Computed values

## CaMgRh2O5 (Pnma)
r²SCAN results
mean atomic volume: 10.7 A^3/atom

## U-Co compound UCo₅ (R3̄m)
r²SCAN results
mean atomic volume: 13.1 A^3/atom
experiment: volume 13.32 Å³/atom (diffraction)

## Li₃PO₄ (P4̄3n)
r²SCAN results
mean atomic volume: 9.5 A^3/atom
experiment: Li3PO4 (Pnma): volume 9.89 Å³/atom (diffraction)

## silver aluminum tin germanide (Ag₂AlSn₃Ge₃) (Cmcm), no spin
r²SCAN results
mean atomic volume: 24.9 A^3/atom

## palladium hafnium oxide (Pd₂HfO₅) (P2/m), no spin
r²SCAN results
mean atomic volume: 11.8 A^3/atom

## Fr₂SrCdAt₆ (P2₁/c)
r²SCAN+rVV10 results
mean atomic volume: 49.0 A^3/atom

## MgIn2Ga (Pmm2)
r²SCAN results
mean atomic volume: 23.5 A^3/atom

## zinc gold fluoride (ZnAuF₃) (P1̄)
r²SCAN results
mean atomic volume: 13.2 A^3/atom

## gallium molybdenum oxide (GaMoO₂) (P2₁/m)
r²SCAN results
mean atomic volume: 11.7 A^3/atom

## AgInO(AsO₄) (C2/c)
r²SCAN+rVV10 results
mean atomic volume: 13.4 A^3/atom

## copper tantalum fluoride (CuTaF₈) (P1̄), no spin
r²SCAN+rVV10 results
mean atomic volume: 13.1 A^3/atom

## scandium titanium silicide (ScTiSi) (P4/nmm)
r²SCAN results
mean atomic volume: 18.2 A^3/atom